Calculated properties

crystal & symmetry & case & method & remark & result & experiment \\
\hline
CdZn7Se8 & F-43m & - & HSE06 & - & valence band complexity factor Nv*K* from HSE06 1.9; smallest eigenvalue of the HSE06 hole effective mass tensor 0.71 m_0; HSE06 hole effective mass along the heaviest direction 0.71 m_0; minimum vertical separation between the two highest valence bands near the VBM (HSE06) 0.00 eV; assured hole Fermi surface complexity factor (HSE06) 1.9; assured valence-band density of states effective mass at the HSE06 level 1.09 m_0 & - \\
In2Al2C & R-3m, no. 166 & - & r2SCAN & - & ΔEf 0.04 eV per atom & - \\
NaSn6Ge24MoTe32 & Cm, no. 8 & - & r²SCAN+rVV10 & - & density ρ 6.10 g/cc; decomposition energy (negative if stable) 55 meV atom⁻¹; E_coh per atom 3.30 eV per atom & - \\
Ca4SiTe2 (131) & Cc, no. 9 & - & r2SCAN & may be polar & surface energy σ 0.61 J/m2 & - \\
Co3Ru (0001) & P-6m2, no. 187 & - & r2SCAN & on the Co side of (0001), next to Co & r²SCAN barrier height ΔE‡ for dissociating adsorbed H2O 0.82 eV; H2O dissociation barrier starting from the gas-phase molecule at the r2SCAN level 0.45 eV; final-state energy for H2O dissociation onto adjacent sites (r2SCAN) -1.18 eV; TS energy for H2O bond scission calculated with the r2SCAN meta-GGA 0.45 eV & - \\
CsIr(SO4)2 & C2/m & - & HSE06 & - & V/N 15.4 A^3/atom & - \\
ThCo2CAs & Cmcm & - & r2SCAN & - & bulk modulus B0 147 GPa & - \\
Sr2Th3Si3C & P63/mcm, no. 193 & - & r2SCAN & - & G-modulus 37 GPa; tensile modulus 95 GPa & - \\
TiTc2Al (110) & Fm-3m, no. 225 & - & r2SCAN & - & surface energy σ 2.20 J/m2 & - \\
Fe5Ni4 & I4/mmm & - & r2SCAN & - & G-modulus 72 GPa; tensile modulus 193 GPa & - \\
YPtNbO6 & Pna21, no. 33 & - & HSE06 & - & calculated smallest direct gap 2.84 eV & - \\
Na2Zn3Sn2S8 & P-4, no. 81 & - & r2SCAN & - & G-modulus 12 GPa; tensile modulus 32 GPa & - \\
Nb3SiSe6 & Pnma & - & r²SCAN+rVV10 & - & barrier height for layer gliding 1.94 meV/Å^2; energy barrier for interlayer sliding at the more resistant gap if two exist 1.94 meV/Å^2 & - \\
TiV5C6 & C2/m & (10-1) surface & r2SCAN & - & surface energy σ 1.43 J/m2 & - \\
HoNi4In & P63mc, no. 186 & - & r2SCAN & - & V/N 14.1 A^3/atom & - \\
CsLa4Ni9ZnGe10 & Cc, no. 9 & - & r2SCAN & - & net spin moment 0.00 Bohr magnetons per atom & - \\
C4H2BN & R3m & - & r²SCAN+rVV10 & - & density ρ 2.28 g/cc; decomposition energy (negative if stable) 41 meV atom⁻¹; E_coh per atom 6.22 eV per atom & - \\
GaSiTe & R-3m & - & HSE06 & - & calculated VBM–CBM gap 1.28 eV & - \\
Li6TlSn8Br24 & C2 & (20-1) surface & r2SCAN & perhaps lowered by a distortion & surface energy σ 0.09 J/m2 & - \\
CsAgZn12Al2 & P321, no. 150 & - & r²SCAN+rVV10 & - & G-modulus 21 GPa; tensile modulus 56 GPa & - \\
Sc5Pt26Te10 & P2/m, no. 10 & - & r2SCAN & - & density ρ 11.93 g/cc; decomposition energy (negative if stable) 44 meV atom⁻¹; E_coh per atom 5.35 eV per atom; N(EF) 0.41 per eV per atom & - \\
MnAuCd & I4mm, no. 107 & - & r2SCAN & - & density ρ 11.28 g/cc; E_coh per atom 2.75 eV per atom; N(EF) 0.214 per eV per atom & - \\
Ca3SiO & Pm-3m & (110) surface & PBEsol & - & surface energy σ 0.86 J/m2 & - \\
Sc3Pd20Ge6 & Fm-3m & - & r2SCAN & - & ΔEf -0.61 eV per atom & - \\
Nb2CoOsSn2 (213) & I-42d, no. 122 & - & r2SCAN & - & surface energy σ 2.02 J/m2 & - \\
Ti2W3N5 & Cm, no. 8 & - & r2SCAN & - & net spin moment 0.00 Bohr magnetons per atom & - \\
TlLaS2 & R-3m, no. 166 & - & HSE06 & - & calculated smallest direct gap 3.19 eV; calculated Eg (with SOC) 2.57 eV & - \\
GaAl2Se2S2 & P-3m1, no. 164 & - & r²SCAN+rVV10 & - & net spin moment 0.00 Bohr magnetons per atom & - \\
SrAg2Sn2Cl8 & Pnn2, no. 34 & - & HSE06 & - & calculated smallest direct gap 4.05 eV & - \\
Ni3P & Pnma, no. 62 & - & r²SCAN+rVV10 & - & V/N 10.8 A^3/atom & Ni3P (I-4): volume 10.98 Å³/atom (diffraction) \\
Ti2W3N6 & P6322, no. 182 & - & r2SCAN & - & largest site-resolved magnetic moment 0.57 μ_B; saturation magnetisation μ_0M_s 0.00 T; absolute DOS spin polarization at EF 0.00 %; lowest energy among non-FM spin configurations, referenced to FM -9 meV per magnetic atom & - \\
TiGe2O6 & Pnnm, no. 58 & - & r2SCAN & - & ΔEf -2.31 eV per atom & - \\